[DFT (PBEsol)] Na3SbS4 [I-43m]: calculated band gap = 1.85 eV
[HSE06@PBE] SnGe2Te3(010) [Cm, #8], 4.2 Å thick: calculated band gap = 0.85 eV
[HSE06@PBE] Cd3ZnSe4 [P3m1, #156]: calculated band gap = 1.51 eV
[HSEsol] SnPbSTe [R3m, #160]: calculated band gap = 0.56 eV
[DFT (r2SCAN)] A15 Ta3Au: calculated band gap = 0.00 eV [lab value: band gap 0 eV (A15, a metal, no gap)]
[DFT (PBEsol)] HfTi2N3 [Immm], (001) surface, 13.7 Å film: calculated band gap = 0.00 eV
[DFT (r2SCAN)] polar orthorhombic ZrO2(100), 7.9 Å thick: calculated band gap = 4.06 eV [lab value: bulk ZrO2 (phase not stated): band gap 5.8 eV]
[revPBE+D3(BJ)] CdInGaO4 [Imma, #74]: calculated band gap = 1.09 eV
[DFT (PBE)] Ga5AsSb4 [Imm2], (100) surface, 6.5 Å film: calculated band gap = 0.19 eV [lab value: bulk GaAs0.2Sb0.8 (alloy, F-43m): band gap 0.68 eV (polycrystal, 300 K, optical)]
[GLLB-SC] Zr3SiO8 [P2/m]: calculated band gap = 5.54 eV
[mBJ] Zn4S3Se [Amm2, #38]: calculated band gap = 3.14 eV
[r2SCAN+D3(BJ)] Sn2GeTe4Se2, freestanding sheet: calculated band gap = 0.00 eV
[DFT (LDA)] RuFe2Ni(110) [P4/mmm, #123], 8.4 Å thick: calculated band gap = 0.00 eV
[HSE06@PBE] Si2GeO6 [C222, #21]: calculated band gap = 6.38 eV
[DFT (PBEsol)] Ta2C(10-11) [R-3m, #166], 13.2 Å thick: calculated band gap = 0.00 eV [lab value: bulk Ta2C (hexagonal): band gap 0 eV (metallic, no gap)]
[DFT (PBEsol)] NbNO [I41md], (100) surface, 7.8 Å film: calculated band gap = 1.45 eV [lab value: NbNO (P21/c): band gap 2.3 eV (film, 40 nm, (100) face, absorption edge from transmittance and reflectance)]
[DFT (LDA)] Ga2AlNAs2(100) [I-4m2, #119], 3.7 Å thick: calculated band gap = 0.42 eV
[hybrid DFT (HSE06)] valentinite (Sb2O3), (001)-oriented surface, 10.8 Å thick: calculated band gap = 2.89 eV [lab value: bulk Sb2O3 (orthorhombic, Pccn): optical gap 3.3 eV]
[revPBE] Fe [Fm-3m, #225] (remark: doubtful): calculated band gap = 0.00 eV [lab value: Fe (phase not stated): band gap 0 eV (a metal, no gap)]
[SCAN] beta-GaAlO3(100), 11.5 Å thick: calculated band gap = 3.93 eV [lab value: GaAlO3 (alloy, R-3c): band gap 6.45 eV (film, XPS energy-loss onset)]
[hybrid DFT (HSE06)] Ba2SrTi3O9 [Cmmm, #65]: calculated band gap = 3.21 eV
[DFT (r2SCAN)] CdI2-type FeBr2 [P-3m1, #164], freestanding sheet, 5-layer-thick film: calculated band gap = 0.00 eV
[DFT (PBEsol)] Li2AgSn2, (001) thin film, about 10 Å thick, orientation given in the ordered crystal's axes, with sodium in place of the outermost lithium: calculated band gap = 0.00 eV
[DFT (LDA)] 1T-CoTe2: calculated band gap = 0.00 eV [lab value: CoTe2 (Pnnm): band gap 0 eV (a metal, no gap)]